First-principles data

When cubic NiBe (space group Pm-3m) (NM calculation) is calculated with r2SCAN meta-GGA, the average volume per atom is 8.7 Å³ per atom.

We ran r2SCAN meta-GGA on tetragonal Ba2Zr11ZnAl2Bi2 (space group I4/mmm) and found that its average volume per atom is 25.1 Å³ per atom.

When cubic SnGe9Si6 (space group F-43m) is calculated with r2SCAN meta-GGA, the average volume per atom is 22.3 Å³ per atom.

When rhombohedral LiBiS2 (space group R-3m) is calculated with r2SCAN+rVV10, the average volume per atom is 21.2 Å³ per atom.

When Y2SiO5 (C2/c) is measured, the volume is 13.32 Å³/atom (diffraction). When monoclinic Y2SiO5 (space group P21/c) is calculated with HSE06 hybrid DFT, the average volume per atom is 12.5 Å³ per atom.

When monoclinic InAs3O9 (space group P21/c) is calculated with r2SCAN meta-GGA, the average volume per atom is 16.4 Å³ per atom.

When NaReO3 (space group Pm-3m) is calculated with GGA-PBEsol, the average volume per atom is 11.3 Å³ per atom.

We ran r2SCAN+U on triclinic NaTi7V7O24(SO4) (space group P1) and found that its average volume per atom is 12.3 Å³ per atom.

We ran r2SCAN meta-GGA on Cs5Ge3 (space group P-4b2) and found that its average volume per atom is 66.5 Å³ per atom.

We ran GGA-PBEsol on Zr3Sb (space group P42/n) and found that its average volume per atom is 22.4 Å³ per atom.

When cubic ScHf3Pt4Sn4 (space group P-43m) is calculated with r2SCAN meta-GGA, the average volume per atom is 21.4 Å³ per atom.

When tetragonal HfAl2Ge (space group I4/mmm) is calculated with r2SCAN meta-GGA, the average volume per atom is 16.9 Å³ per atom.

We ran r2SCAN meta-GGA on tetragonal HgZn6BeTe8 (space group P-42m) and found that its average volume per atom is 28.5 Å³ per atom.

We ran r2SCAN+rVV10 on triclinic Na4W5S20 (space group P1) and found that its average volume per atom is 22.8 Å³ per atom.

When monoclinic Ba10CuB5N12 (space group C2/m) is calculated with r2SCAN meta-GGA, the average volume per atom is 19.9 Å³ per atom.

We ran r2SCAN+U on tetragonal ZnNiGeO4 (space group P4122) and found that its average volume per atom is 10.2 Å³ per atom.

When BaPbS2 (space group C2/c) is calculated with r2SCAN+rVV10, the average volume per atom is 30.1 Å³ per atom.

We ran r2SCAN meta-GGA on orthorhombic CoNi4Sb4Te (space group Cmcm) and found that its average volume per atom is 17.3 Å³ per atom.

We ran r2SCAN meta-GGA on ZrSiSb (space group I4/mmm) and found that its average volume per atom is 20.4 Å³ per atom.

We ran r2SCAN meta-GGA on rhombohedral Ni3(O2)4 (space group R-3) and found that its average volume per atom is 9.1 Å³ per atom.

We ran rev-vdW-DF2 on monoclinic Cu2Te3 (space group C2/m) and found that its average volume per atom is 23.2 Å³ per atom.

When olivine-type Mg2GeS4 is calculated with r2SCAN meta-GGA, the average volume per atom is 20.6 Å³ per atom.

When monoclinic RbGaPo2 (space group C2/c) is calculated with HSE06 hybrid DFT, the average volume per atom is 42.5 Å³ per atom.

When rhombohedral Sr6Cd2As2S5 (space group R-3m) is calculated with r2SCAN meta-GGA, the average volume per atom is 27.1 Å³ per atom.